Q: What does PBEsol give for Hf2Ti3VN6 (space group Cm) (+1.5% uniaxial strain along [001])?
A: The volume per atom is 10.1 Å3/atom.

Q: What does BLYP give for WTiSi2 (space group Pmc21) (remark: doubtful: it includes the strain energy of another functional's geometry)?
A: The ΔE_f is -0.09 eV atom⁻¹.

Task: estimate the PBEsol result for W2MoO9 (space group Cmmm).
Answer: ΔE_f -2.07 eV atom⁻¹

Q: What does PBEsol give for Zn2CdSeTe2 (space group Cm, monoclinic) (+2.4% biaxial strain in the (010) plane)?
A: The hole effective mass (harmonic mean over directions) is 0.134 m0, the ΔE vs. the undeformed cell is 9.104 meV per atom and the average in-plane stress (tensile positive) is 2.154 GPa.

Q: What does PBEsol give for Ga2Al2P3As (space group Pm, monoclinic) (at 1.5 GPa)?
A: The hole effective mass (harmonic mean over directions) is 0.305 m0.

Task: estimate the SevenNet-l3i5 (machine-learned potential) result for Sn2ZnMgO6 (space group R3, rhombohedral).
Answer: G_VRH 56.51 GPa, polycrystalline Young's modulus (Hill) 149.6 GPa, elastic tensor component C11 264.7 GPa, elastic tensor component C12 122.9 GPa, elastic tensor component C13 79.14 GPa and elastic tensor component C33 202.5 GPa

Q: What does LDA give for 2H-SiC (space group P6_3mc, hexagonal) (started as wurtzite)?
A: The volume per atom is 10.2 Å3/atom.
As measured, it has a volume of 10.34 Å³/atom (diffraction).

Task: estimate the SevenNet-0 (machine-learned potential) result for InScN2 (space group P4/mmm, tetragonal) (at 1.5 GPa).
Answer: volume per atom 12.2 Å3/atom

Task: estimate the PBE result for Al3S4 (space group Fd-3m, cubic) (+2.25% shear strain between [001] and [110]).
Answer: density of states within about 0.4 eV of the Fermi energy 0.235 states/eV per atom

Task: estimate the PBEsol result for VTaC2 (space group P4/mmm, tetragonal) (at 5 GPa).
Answer: volume per atom 9.9 Å3/atom

Q: What does PBE give for CsCl-type RbBr (+1.5% uniaxial strain along [110]) (remark: without LO-TO splitting)?
A: The highest-frequency Γ mode without LO–TO splitting is 66 1/cm.
Experimentally, RbBr (Fm-3m) has a highest zone-centre phonon of 88 cm⁻¹ (film, far-infrared transmission).

Q: What does PBEsol give for MgHgS2 (space group P-4m2)?
A: The a is 4.113 Å, the c lattice constant is 5.653 Å, the density ρ is 5.018 g/cm³, the average nearest-neighbour interatomic distance is 2.472 Å, the minimum distance from Mg to its nearest neighbors is 2.447 Å and the longest Mg bond length in the first coordination shell is 2.447 Å.

Task: estimate the GW (G0W0@PBE) result for Ba2YNbO6 (space group Fm-3m) (+1% biaxial strain in the (111) plane).
Answer: computed direct band gap 4.264 eV
In the lab, unstrained Ba2YNbO6 (Fm-3m) shows a band gap of 3.8 eV (powder, diffuse reflectance).

Q: What does PBEsol give for SnNb3Zr3Sb (space group R3, rhombohedral) (+1.12% shear strain between [1-100] and [0001])?
A: The density of states within about 0.2 eV of the Fermi energy is 1.357 states/eV per atom, the ΔE vs. the undeformed cell is 0.239 meV per atom and the shearing stress is 0.424 GPa.

Q: What does r²SCAN+D4 give for NaK3Te2O6 (space group P-3, trigonal) (-1.2% biaxial strain in the (0001) plane)?
A: The volume per atom is 17.6 Å3/atom.

Task: estimate the PET-OMat-S (machine-learned potential) result for Ga2NTe (space group R-3m, rhombohedral).
Answer: volume per atom 17.8 Å3/atom

Q: What does HSE06 give for InGa2PBi2 (space group I-4m2, tetragonal)?
A: The computed band gap E_g is 0.00 eV.

Task: estimate the PBEsol result for Na6SiTe (space group Pmmm, orthorhombic).
Answer: a 5.410 Å, lattice parameter b 5.870 Å, c lattice constant 9.381 Å, density ρ 1.637 g/cm³ and average nearest-neighbour interatomic distance 2.904 Å

Task: estimate the PBEsol result for CuPt-ordered In2PAs (-0.5% uniaxial strain along [0001]) (remark: without LO-TO splitting).
Answer: highest-frequency Γ mode without LO–TO splitting 302 1/cm

Q: What does r2SCAN give for AlScN2 (space group Cm, monoclinic) (+3% uniaxial strain along [001])?
A: The volume per atom is 12.3 Å3/atom.

Q: What does r2SCAN give for CaSe2 (space group I4/mmm, tetragonal)?
A: The m_e* is 0.36 m0.

Task: estimate the PBEsol result for IrPt (space group Pm-3m).
Answer: volume per atom 14.8 Å3/atom

Task: estimate the PBEsol result for SiO2 (space group Ima2, orthorhombic) (+0.75% biaxial strain in the (100) plane).
Answer: longest O bond length in the first coordination shell 1.622 Å and strain perpendicular to the (100) plane -0.650 %

Q: What does PBE give for 2H delafossite InCuO2?
A: The density ρ is 6.117 g/cm³, the average nearest-neighbour interatomic distance is 1.943 Å, the a is 3.360 Å, the c lattice constant is 11.68 Å and the average of the 6 shortest interatomic distances from the In site is 2.215 Å.